Calculated properties

With r²SCAN, we obtain for the (010) facet of TaNbNi2Al4 in Cm (5.6 Å film) a calculated VBM–CBM gap of 0.00 eV.

Calculations on the (010) facet of SiGe in P21/m (3.9 Å film, hydrogen-capped) with HISS yield a calculated VBM–CBM gap of 3.14 eV. Measurements on Si0.5Ge0.5 (alloy, amorphous) find an optical gap of 1.43 eV (film, hydrogenated a-Si,Ge:H, about 50 at.% Ge, magnetron sputtered, Tauc plot).

Calculations on 1T-NbTe2 in P-3m1 with HISS yield a calculated VBM–CBM gap of 0.00 eV. Measurements on NbTe2 (C2/m) find a band gap of 0 eV (a metal, no gap).

With HSE, we obtain for the (110) surface of Bi2Pd in Fm-3m (7.2 Å film) a calculated VBM–CBM gap of 0.00 eV. Measurements on bulk Bi2Pd (phase not stated) find a band gap of 0 eV (a metal, no gap).

Calculations on the (100) facet of ReCr2O6 in P42/mnm (9.0 Å film) with r2SCAN+rVV10 yield a calculated VBM–CBM gap of 0.00 eV.

Calculations on SbSe2 in R-3m with r2SCAN+rVV10 yield a calculated VBM–CBM gap of 0.00 eV.

Calculations on a slab cut parallel to the (001) plane of La5P4As (about 11 Å thick ({110} on the underlying cubic axes)) with HSE yield a calculated VBM–CBM gap of 0.00 eV.

With HSE, we obtain for PtCoGe in P3m1 a calculated VBM–CBM gap of 0.00 eV.

Calculations on the (010) facet of SrPt2As2 in P21/c (4.5 Å film) with HSE yield a calculated VBM–CBM gap of 0.00 eV. When bulk SrPt2As2 (incommensurate orthorhombic variant of CaBe2Ge2 type) is measured, the band gap is 0 eV (a metal, no gap).

Calculations on Ta4AlSi in I422 with SOGGA yield a calculated VBM–CBM gap of 0.00 eV.

Calculations on Ni4CuSe8 in F-43m with HSE12 yield a calculated VBM–CBM gap of 0.00 eV.

With HISS, we obtain for the (100) facet of La3Mn2N5 in Immm (5.4 Å film) (remark: not the ground state) a calculated VBM–CBM gap of 0.00 eV.

Calculations on Ta4GaB in P4/mcc with HSE yield a calculated VBM–CBM gap of 0.00 eV.

Calculations on the (100) facet of CuSn4 in P4/nbm (6.3 Å film) with HSE yield a calculated VBM–CBM gap of 0.00 eV.

With HSE, we obtain for the (010) surface of KNaC2 in Pnma (13.6 Å film) a calculated VBM–CBM gap of 4.59 eV.

Calculations on the (100) facet of CaIrNiP2 in I-4m2 (5.9 Å film) with HSE yield a calculated VBM–CBM gap of 0.00 eV.

With MS0, we obtain for the (101) facet of MgCoB in P4/nmm (11.9 Å film) a calculated VBM–CBM gap of 0.00 eV.

With HSEsol, we obtain for the (001) facet of MgZnO2 in I41/amd (4.3 Å film) a calculated VBM–CBM gap of 2.76 eV. When MgZnO2 (alloy, P63mc) is measured, the band gap is 4.5 eV (film).

Calculations on the (110) facet of MgPdAuZn in F-43m (13.3 Å film) with HSE yield a calculated VBM–CBM gap of 0.00 eV.

Calculations on the (0001) surface of La2Y3 in R-3m (14.5 Å film) with vdW-DF2 yield a calculated VBM–CBM gap of 0.00 eV.

Calculations on a 2D sheet of Sb2SeTe2 in P2/m (1 layer) with DFT-LDA yield a calculated VBM–CBM gap of 0.51 eV. In the lab, bulk Sb2SeTe2 (alloy, R-3m) shows a band gap of 0.24 eV (300 K, infrared transmission).

With DFT-LDA, we obtain for Eu2O2S in P-3m1 a calculated VBM–CBM gap of 0.00 eV.

With HSE, we obtain for the (010) facet of Hf3Se4 in C2/m (8.9 Å film) a calculated VBM–CBM gap of 0.00 eV.

With vdW-DF2, we obtain for the (100) facet of CoAg2Al2 in I4mm (11.8 Å film) a calculated VBM–CBM gap of 0.00 eV.

Calculations on MgCdHf2Ti2O10 in Cm with DD-RSH-CAM yield a calculated VBM–CBM gap of 6.28 eV.

With evGW0@r2SCAN, we obtain for the (100) facet of RbSrCl2Br in P4/mbm (7.6 Å film) (remark: doubtful) a calculated VBM–CBM gap of 8.35 eV.

With HSE, we obtain for Ba2ZnIn in I4/mmm a calculated VBM–CBM gap of 0.00 eV.

With GGA-PBEsol, we obtain for Ba2ScTaO6 in P4/mmm a calculated VBM–CBM gap of 1.12 eV. Experimentally, Ba2ScTaO6 (Fm-3m) has a band gap of 4.66 eV (powder, diffuse reflectance).

With DFT-LDA, we obtain for AgTlI2 in I4/mcm a calculated VBM–CBM gap of 1.38 eV.

Calculations on the (001) surface of Ba2SnBi2 in Immm (10.2 Å film) with r2SCAN+SOC yield a calculated VBM–CBM gap of 0.00 eV.

With GGA-PBEsol, we obtain for a slab cut parallel to the (100) plane of BaCoSi2 (about 10 Å thick (on the ordered crystal's own axes)) a calculated VBM–CBM gap of 0.00 eV.

With AM05, we obtain for MgZnSiO4 in Imma a calculated VBM–CBM gap of 2.92 eV.